* trigonal tellurium [P3_121]: r²SCAN calculated band gap 0.48 eV [observed: band gap 0.33 eV (0 K)]
* trigonal WMnSrO6 [P312]: SevenNet-l3i5 (machine-learned potential) softest optical mode frequency at q = 0 (negative if unstable) 103.9 cm-1
* KBe2F5 [C2], +1% uniaxial strain along [001]: HSE06 longest F–neighbour distance in the first coordination sphere 1.573 Å, strain averaged over the two transverse directions -0.164 %
* monoclinic Zn3Cd2Mg3O8 [Cm], at a pressure of 6 GPa: r²SCAN electron effective mass 0.28 m_e
* Ag3Ni2F7 [I4/mmm], at 16 GPa: MS2 net magnetization 0.33 μ_B/atom
* α-tungsten hexachloride, [1-100], [11-20] shear strain component = +2.25%: r2SCAN+D3(BJ) energy difference ΔE with respect to the unstrained lattice 0.312 meV atom⁻¹, shear stress component 0.171 GPa
* rhombohedral Al3Cu3Ni [R3m]: PBEsol atomic volume 12.7 Å³/atom
* hexagonal Co2ScC [P6_222]: PBEsol+DMFT long-time d-shell moment in the paramagnet (maximum over sites) 0.201 μ_B, largest instantaneous d-shell magnetic moment 1.425 μ_B, quasi-particle mass in units of the bare band mass 1.399
* hexagonal InMoTiC [P6_3mc]: HSE03 calculated band gap 0.00 eV
* tetragonal Tl5Ag [P4/mmm]: PBEsol atomic volume 26.3 Å³/atom
* trigonal TlSrO6I [P312]: MACE-MPA-0 (machine-learned potential) softest optical mode frequency at q = 0 (negative if unstable) 58.91 cm-1
* alpha-nitrogen [Pa-3]: HSE06+D3(BJ) calculated band gap 9.44 eV [observed: N2 (Pa-3): optical gap 8.5 eV (film, 6 K, VUV absorption)]